Simulation summary

Q: What does r2SCAN+U give for tetragonal MnO₆Pb₂Re in No. 107?
A: The largest local moment is 4.01 μ_B, the magnetization is 0.00 T and the energy of the lowest non-ferromagnetic order relative to the ferromagnetic state is -16 meV per magnetic atom.

Q: What does r2SCAN+U give for monoclinic BaO₈V₃ in No. 11?
A: The elastic shear modulus is 32.9 GPa and the Young's modulus (Y) is 86 GPa.

Task: estimate the r2SCAN meta-GGA result for rhombohedral Co₂Mn₃ in No. 166.
Answer: net spin moment 0.00 μB per atom

Q: What does r2SCAN meta-GGA give for the (110) surface of NaCuS2 in Cccm (remark: may be polar)?
A: The γ_surf is 0.17 J/m².

Task: estimate the HSE06 hybrid DFT result for Bi2FeGaO6 in R3.
Answer: theoretical electronic band gap 3.53 eV

Q: What does r2SCAN+rVV10 give for Sr2PdGa in R3m?
A: The formation energy from the elements is -0.55 eV per atom.

Q: What does r2SCAN meta-GGA give for Co4SnSb12 in Im-3?
A: The ρ is 7.90 g cm⁻³, the energy above the convex hull of competing phases is 86 meV per atom, the cohesive energy (E_coh) is 3.15 eV per atom and the DOS at the Fermi level is 0.36 per eV per atom.

Task: estimate the r2SCAN meta-GGA result for NaScTe2 in R-3m.
Answer: theoretical electronic band gap 1.01 eV
In experiments on NaScTe2 (R-3m), the band gap is 1.2 eV (powder, optical absorption).

Q: What does GW (G₀W₀@r2SCAN) give for hexagonal O₂SY₂ in No. 164?
A: The theoretical electronic band gap is 4.85 eV.
Experimentally, it has a band gap of 4.8 eV.

Q: What does r2SCAN meta-GGA give for tetragonal AlFe₆Ge in No. 123?
A: The magnetization μ_0M (r2SCAN) is 1.77 T.

Q: What does r2SCAN meta-GGA give for Na2H(BH4) in R3m?
A: The theoretical electronic band gap is 4.25 eV.

Task: estimate the the RPA on the spins' coupling (on r2SCAN+U's orbitals) result for BaCr2O4 in Pmmn.
Answer: FM stabilisation energy in the random-phase approximation (RPA) -24 meV per magnetic atom

Q: What does r2SCAN meta-GGA give for ErPSe4 in P-1?
A: The K_0 is 14 GPa.

Task: estimate the r2SCAN+rVV10 result for the (001) surface of GaSbTe in Pnma.
Answer: γ_surf 0.16 J/m²

Q: What does r2SCAN+DMFT at 600 K with a fixed double counting, paramagnetic give for hexagonal Mn₅Si₃ in No. 193?
A: The theoretical paramagnetic-phase band gap from dynamical mean-field theory is 0.0 eV and the largest instantaneous local magnetic moment along one axis from DMFT is 2.50 μ_B.
Measurements on it find a band gap of 0 eV (metallic, no gap).

Q: What does HSE06 hybrid DFT give for monoclinic SSeSi in No. 14?
A: The theoretical smallest direct gap is 3.72 eV and the theoretical energy gap including spin-orbit interaction is 3.69 eV.

Task: estimate the the RPA on formation and cohesion (on r2SCAN's orbitals) result for orthorhombic In₅La in No. 65 (remark: from fcc In).
Answer: random-phase-approximation (RPA) formation energy -0.31 eV per atom

Task: estimate the r2SCAN meta-GGA result for a trigonal As₂O₉Sr₃Zn(11-20) slab in No. 164 (remark: perhaps lowered by a distortion).
Answer: γ_surf 0.56 J/m²

Task: estimate the PBEsol+DMFT at 600 K, paramagnetic result for cubic perovskite BaO₃V.
Answer: mass renormalisation factor within DMFT 1.70, Sommerfeld constant per formula unit calculated within DMFT 8.8 mJ/(mol K²), largest instantaneous local magnetic moment along one axis from DMFT 1.60 μ_B, maximum persistent local magnetic moment along one axis in the paramagnetic state (DMFT) 0.45 μ_B and DMFT band gap in the paramagnetic phase 0.0 eV

Q: What does r2SCAN meta-GGA give for orthorhombic B₄Mn₂Nb in No. 71?
A: The largest local moment is 2.37 μ_B, the magnetization is 0.88 T, the unsigned degree of spin polarisation at E_F is 26 % and the energy of the lowest non-ferromagnetic order relative to the ferromagnetic state is 61 meV per magnetic atom.

Q: What does r2SCAN meta-GGA give for a tetragonal GeMn₈(2 1 1) slab in No. 139?
A: The E_vac − E_F is 3.86 eV.

Task: estimate the PBEsol+DMFT at 600 K with a fixed double counting result for orthorhombic GaLuNi in No. 62.
Answer: magnetic-ion PDOS normalized to the total DOS at the poorer DMFT gap edge (0 when the gap is absent or determined by a wide band) 0.00 %

Q: What does full matrix elements in PBEsol, on HSE06's bands give for InSiTe3 in P-31m (carriers: electrons)?
A: The mobility of electrons from a full-matrix-element calculation is 120 cm²/(V s).

Task: estimate the r2SCAN+U+rVV10 result for monoclinic CrReOF₅·4H₂O in No. 4.
Answer: formation energy from the elements -1.66 eV per atom